Computed values

G0W0 with the Wannier-Mott model (from r2SCAN) predicts that W3Te2Se4 in Cm (remark: estimated for the indirect exciton, with the direct one at 1.64 eV, and with the binding by the Wannier-Mott model) has a calculated optical gap by G0W0 and the Bethe-Salpeter equation of 1.39 eV.
G0W0 with the Bethe-Salpeter equation (from r2SCAN) predicts that Ba3In8Al6Si6O35F2 in C2 has a calculated optical gap by G0W0 and the Bethe-Salpeter equation of 3.83 eV, an energy of the lowest direct exciton by G0W0 and the Bethe-Salpeter equation of 3.83 eV and a calculated binding energy of the exciton that the optical gap counts of 0.47 eV.
G0W0 with the Bethe-Salpeter equation (from r2SCAN) predicts that O3-NaScO2 in R-3m (remark: estimated for the indirect exciton, with the direct one at 6.37 eV) has a calculated optical gap by G0W0 and the Bethe-Salpeter equation of 5.67 eV.
G0W0 with the Bethe-Salpeter equation (from r2SCAN) predicts that NiHf15O32 in P1 has a calculated optical gap by G0W0 and the Bethe-Salpeter equation of 1.59 eV and a calculated binding energy of the exciton that the optical gap counts of 1.15 eV.
G0W0 with the Wannier-Mott model (from r2SCAN) gives Y7As3Se6 in C2/m (remark: with the binding by the Wannier-Mott model) a calculated optical gap by G0W0 and the Bethe-Salpeter equation of 0.91 eV and an energy of the lowest direct exciton by G0W0 and the Bethe-Salpeter equation of 0.94 eV.
G0W0 with the Bethe-Salpeter equation (from r2SCAN) predicts that Sr16Au2Zr3Ti11O48 in P1 has a calculated optical gap by G0W0 and the Bethe-Salpeter equation of 1.73 eV and a calculated binding energy of the exciton that the optical gap counts of 0.38 eV.
G0W0 with the Bethe-Salpeter equation (from r2SCAN) predicts that SrCa2(O2)3 in C2/c (remark: estimated for the indirect exciton, with the direct one at 4.52 eV) has a calculated optical gap by G0W0 and the Bethe-Salpeter equation of 3.86 eV.
G0W0 with the Bethe-Salpeter equation (from r2SCAN) gives AsS2 in P2_1 a calculated optical gap by G0W0 and the Bethe-Salpeter equation of 2.19 eV, an energy of the lowest direct exciton by G0W0 and the Bethe-Salpeter equation of 2.19 eV and a calculated binding energy of the exciton that the optical gap counts of 0.17 eV.
G0W0 with the Bethe-Salpeter equation (from r2SCAN) gives Y23AgAl8O48 in Pm a calculated optical gap by G0W0 and the Bethe-Salpeter equation of 2.53 eV and a calculated binding energy of the exciton that the optical gap counts of 1.06 eV.
G0W0 with the Bethe-Salpeter equation (from r2SCAN) predicts that ZrO2 in P-3m1 (remark: estimated for the indirect exciton, with the direct one at 5.69 eV) has a calculated optical gap by G0W0 and the Bethe-Salpeter equation of 5.11 eV. In the lab, ZrO2 (P21/c) shows a band gap of 5.5 eV.
G0W0 with the Bethe-Salpeter equation (from r2SCAN) predicts that MgSb2O6 in P321 (remark: estimated for the indirect exciton, with the direct one at 4.54 eV) has a calculated optical gap by G0W0 and the Bethe-Salpeter equation of 4.46 eV. Experiment gives MgSb2O6 (P42/mnm) an optical gap of 4.05 eV (the middle of three measurements from 3.86 to 4.3 eV, at an unstated temperature).
G0W0 with the Bethe-Salpeter equation (from r2SCAN) predicts that NaTaO3 in R-3 has a calculated optical gap by G0W0 and the Bethe-Salpeter equation of 5.65 eV, an energy of the lowest direct exciton by G0W0 and the Bethe-Salpeter equation of 5.69 eV and a calculated binding energy of the exciton that the optical gap counts of 1.50 eV. Experimentally, NaTaO3 (orthorhombic perovskite, Pnma) has a band gap of 4.0 eV.
G0W0 with the Bethe-Salpeter equation (from r2SCAN) predicts that rock-salt BaO in Fm-3m has a calculated optical gap by G0W0 and the Bethe-Salpeter equation of 3.51 eV, an energy of the lowest direct exciton by G0W0 and the Bethe-Salpeter equation of 3.51 eV and a calculated binding energy of the exciton that the optical gap counts of 0.34 eV. Experiment gives BaO (Fm-3m) a band gap of 4.0 eV (rocksalt).
G0W0 with the Bethe-Salpeter equation (from r2SCAN) gives indium oxychloride in Pmmn (remark: estimated for the indirect exciton, with the direct one at 4.20 eV) a calculated optical gap by G0W0 and the Bethe-Salpeter equation of 3.93 eV.
G0W0 with the Bethe-Salpeter equation (from r2SCAN) predicts that radium oxide in Fm-3m has a calculated optical gap by G0W0 and the Bethe-Salpeter equation of 3.24 eV, an energy of the lowest direct exciton by G0W0 and the Bethe-Salpeter equation of 3.24 eV and a calculated binding energy of the exciton that the optical gap counts of 0.33 eV.
G0W0 with the Bethe-Salpeter equation (from r2SCAN) gives Se16O31 in P1 a calculated optical gap by G0W0 and the Bethe-Salpeter equation of 1.91 eV and a calculated binding energy of the exciton that the optical gap counts of 0.63 eV.
G0W0 with the Bethe-Salpeter equation (from r2SCAN) predicts that FrRbS in P-62m has a calculated optical gap by G0W0 and the Bethe-Salpeter equation of 2.98 eV, an energy of the lowest direct exciton by G0W0 and the Bethe-Salpeter equation of 2.98 eV and a calculated binding energy of the exciton that the optical gap counts of 0.27 eV.
G0W0 with the Bethe-Salpeter equation (from r2SCAN) predicts that Lu3RhS6 in Fdd2 has a calculated optical gap by G0W0 and the Bethe-Salpeter equation of 1.89 eV, an energy of the lowest direct exciton by G0W0 and the Bethe-Salpeter equation of 1.90 eV and a calculated binding energy of the exciton that the optical gap counts of 0.70 eV.
G0W0 with the Bethe-Salpeter equation (from r2SCAN) predicts that silicon diselenide in I-42d (remark: estimated for the indirect exciton, with the direct one at 3.96 eV) has a calculated optical gap by G0W0 and the Bethe-Salpeter equation of 3.86 eV. Experiment gives SiSe2 (phase not stated) a band gap of 2.4 eV.
G0W0 with the Bethe-Salpeter equation (from r2SCAN) predicts that ordered Na0.4Li1.6O in I4/mmm has a calculated optical gap by G0W0 and the Bethe-Salpeter equation of 6.34 eV, an energy of the lowest direct exciton by G0W0 and the Bethe-Salpeter equation of 6.34 eV and a calculated binding energy of the exciton that the optical gap counts of 1.18 eV.
G0W0 with the Wannier-Mott model (from r2SCAN) predicts that Cd2Zn2(SH)S3Br in P2_1/m (remark: with the binding by the Wannier-Mott model) has a calculated optical gap by G0W0 and the Bethe-Salpeter equation of 3.23 eV and an energy of the lowest direct exciton by G0W0 and the Bethe-Salpeter equation of 3.23 eV.
G0W0 with the Bethe-Salpeter equation (from r2SCAN) predicts that TiV2MoO10 in Pc (remark: estimated for the indirect exciton, with the direct one at 3.09 eV) has a calculated optical gap by G0W0 and the Bethe-Salpeter equation of 2.92 eV.
G0W0 with the Wannier-Mott model (from r2SCAN) predicts that ordered AlSb0.75As0.25 in P-43m (remark: estimated for the indirect exciton, with the direct one at 1.82 eV, and with the binding by the Wannier-Mott model) has a calculated optical gap by G0W0 and the Bethe-Salpeter equation of 1.69 eV.
G0W0 with the Bethe-Salpeter equation (from r2SCAN) gives potassium tetrachlorostannate(II) in Cc a calculated optical gap by G0W0 and the Bethe-Salpeter equation of 5.10 eV, an energy of the lowest direct exciton by G0W0 and the Bethe-Salpeter equation of 5.15 eV and a calculated binding energy of the exciton that the optical gap counts of 1.15 eV.